DFT results

Cs2AcBiSe4 (P2/m, no. 10) | r²SCAN+rVV10 | Cs 5p electron count per atom (filled states) 6.0 | VBM-referenced center of mass of the occupied Cs 5p partial DOS -8.01 eV | Bi 6s electron count per atom (filled states) 2.0 | VBM-referenced center of mass of the occupied Bi 6s partial DOS -9.66 eV | Bi 6p electron count per atom (filled states) 2.2 | Ac 6d electron count per atom (filled states) 1.8
Na2WF6 (P42/mnm, no. 136) | r²SCAN+U | W 5d electron count per atom (filled states) 3.3 | VBM-referenced center of mass of the occupied W 5d partial DOS -4.00 eV | F 2p electron count per atom (filled states) 5.6 | VBM-referenced center of mass of the occupied F 2p partial DOS -4.98 eV
Zr2MnPt (P4/mmm) | DFT-r2SCAN | Zr 4d contribution to N(EF) in states per eV per Zr atom 0.74 | Mn 3d contribution to N(EF) in states per eV per Mn atom 0.57 | Pt 5d contribution to N(EF) in states per eV per Pt atom 0.22
C13H15NOS2 (P21, no. 4) | r²SCAN+rVV10 | stiffness matrix element C11 18.5 GPa | stiffness matrix element C12 7.4 GPa | stiffness matrix element C13 9.3 GPa | stiffness matrix element C22 13.8 GPa | stiffness matrix element C23 7.0 GPa | stiffness matrix element C33 11.1 GPa
LiAlSeS (Cc, no. 9) | DFT-r2SCAN | me* (DOS) 0.42 m_e | effective density of states in the conduction band at 300 K 6.9e+18 per cm³ | CB1–CB2 separation 0.51 eV | effective mass (holes) 1.9 m_e | density of states effective mass of holes 4.3 m_e | effective density of states in the valence band at 300 K 2.2e+20 per cm³
PrVO4 (P21/c) | DFT-r2SCAN | effective electron mass at 4° to the ab-plane normal 3.5 m_e | conduction-band effective mass along b 4.2 m_e | electron effective mass at 4° from the a axis 13 m_e
Bi3InSe6 (P21/m, no. 11) | DFT-HSE06 | calculated band gap Eg 1.19 eV; vs expt.: Bi1.5In0.5Se3 (alloy, R-3m): band gap 0.6 eV (film, optical)
Cd2PAt (I-42d) | r²SCAN+rVV10 shifted to the HSE06 gap | calculated optical absorption onset relative to Eg 0.04 eV | lowest photon energy with direct absorption coefficient α_dir ≥ 10 μm⁻¹ 2.84 eV | optical absorption coefficient for vertical transitions at a wavelength of 589 nm 4.9 per μm | theoretical maximum power conversion efficiency of a 0.5 μm thick solar cell from direct absorption 29.5 %